{"formula": "ordered Hg0.5Zn0.5S0.75Se0.25", "sg": "Pm, No. 6", "case": "neutral point defect V_{S} (site 2 of 3), 32-atom simulation cell, with respect to the elemental phases", "xc": "GGA-PBEsol", "E_f [eV]": 2.17}
{"formula": "Zr5Pb3Se", "sg": "P63/mcm", "case": "P substituting for Se, 1 in 4", "xc": "DFT-LDA", "remark": "doubtful: it includes the strain energy of another functional's geometry", "substitutional energy [eV]": -0.41}
{"formula": "Ga2Mg4Sr(100)", "sg": "Cmmm, No. 65", "case": "t_film = 6.8 Å", "xc": "optB88-vdW", "density of states N(E) averaged over approximately EF ± 0.2 eV [states/eV per atom]": 0.762}
{"formula": "Ca2ZnGa4Al3", "sg": "P-4m2", "xc": "GGA-PBEsol", "density of states N(E) averaged over approximately EF ± 0.4 eV [states/eV per atom]": 0.221}
{"formula": "YbVO4", "sg": "I41/amd", "xc": "GGA-PBEsol", "V/N [Å³/atom]": 12.8, "lab value": "volume = 12.87 Å³/atom (diffraction)"}
{"formula": "MnMg4STe4(100)", "sg": "I-4, No. 82", "case": "t_film = 14.7 Å", "xc": "HISS", "electron affinity (EA) [eV]": 3.90}
{"formula": "Ag2SrGeS4", "sg": "I222, No. 23", "xc": "HISS+SOC", "calculated energy band gap [eV]": 1.91, "lab value": "Ag2SrGeS4 (tetragonal): band gap = 1.73 eV"}
{"formula": "Zn5Ag4Hf(110)", "sg": "P4/mmm, No. 123", "case": "t_film = 6.5 Å", "xc": "r2SCAN meta-GGA", "density of states N(E) averaged over approximately EF ± 0.2 eV [states/eV per atom]": 0.432}
{"formula": "Zr4N4At3I", "sg": "Fmm2, No. 42", "xc": "r²SCAN+D3(BJ)", "effective mass of electrons [m0]": 0.43}
{"formula": "AgAuSr(11-20)", "sg": "P-6m2, No. 187", "case": "t_film = 4.7 Å", "xc": "HSE06 hybrid DFT", "density of states N(E) averaged over approximately EF ± 0.2 eV [states/eV per atom]": 0.388}
{"formula": "V8N", "sg": "P42/mnm, No. 136", "xc": "r²SCAN+rVV10", "V/N [Å³/atom]": 12.3}
{"formula": "cobalt monoxide(10-10)", "sg": "P63mc, No. 186", "case": "t_film = 7.0 Å", "xc": "PBEsol+DMFT", "remark": "not the ground state", "highest long-lived on-site d-electron moment in the paramagnetic (PM) phase [Bohr magnetons]": 2.765, "max. instantaneous d moment [Bohr magnetons]": 2.819}
{"formula": "ordered Hf0.5Zr0.5Ir2Zn", "sg": "P4/mmm, No. 123", "xc": "GGA-PBEsol", "remark": "doubtful", "density of states N(E) averaged over approximately EF ± 0.4 eV [states/eV per atom]": 0.197}
{"formula": "ReO3-type tungstic oxide", "case": "point defect Mn_{W}, 1/8 substitution", "xc": "GGA-PBEsol", "remark": "doubtful: the moment doesn't fit the electron count, so bands are partly filled on this k-mesh", "M_tot per cell [Bohr magnetons]": 1.668, "largest local magnetic moment (spin contribution) [Bohr magnetons]": 1.946}
{"formula": "YLu2TaO7", "sg": "Cmcm", "case": "Hf substituting for Lu, 1 in 8", "xc": "CAM-B3LYP", "calculated gap between the highest occupied and lowest unoccupied levels [eV]": 4.449, "M_tot per cell [Bohr magnetons]": 1, "largest local magnetic moment (spin contribution) [Bohr magnetons]": 0.158}
{"formula": "ordered MnAl0.75Ga0.25Ge", "sg": "I4mm, No. 107", "xc": "HSE06 hybrid DFT", "calculated energy band gap [eV]": 0.00}
{"formula": "ilmenite zinc tin trioxide(10-11)", "case": "t_film = 4.4 Å", "xc": "HISS", "VBM depth below vacuum [eV]": 8.56}
{"formula": "Pd3Pt3Mo", "sg": "P63/m, No. 176", "xc": "r²SCAN+rVV10", "E_form [eV per atom]": -0.21}
{"formula": "K2HfTaO6", "sg": "Fm-3m", "case": "Cs substituting for K, 1 in 8", "xc": "AM05", "density of states N(E) averaged over approximately EF ± 0.4 eV [states/eV per atom]": 0.524}
{"formula": "ordered WS1.5Te0.5", "sg": "C2/m, No. 12", "xc": "rev-vdW-DF2", "E_form [eV per atom]": -0.71}
{"formula": "V5Cr", "sg": "P63/mmc", "case": "(10-10) surface, 4.3 Å film", "xc": "DFT-LDA", "density of states N(E) averaged over approximately EF ± 0.2 eV [states/eV per atom]": 1.735}
{"formula": "ordered Ga0.2Al0.8P0.2As0.8(010)", "sg": "Cm, No. 8", "case": "t_film = 4.0 Å", "xc": "HSE06 hybrid DFT", "VBM depth below vacuum [eV]": 6.15}
{"formula": "In2Ti3Ta3", "sg": "I4mm, No. 107", "xc": "HSE06 hybrid DFT", "density of states N(E) averaged over approximately EF ± 0.4 eV [states/eV per atom]": 0.648, "enthalpy of mixing ΔH_mix from the P4/mmm end members Ti3In and Ta3In [meV/atom]": 93.48}
{"formula": "Sc4N2Se3", "sg": "C2/m, No. 12", "xc": "r²SCAN+SOC", "calculated energy band gap [eV]": 1.56}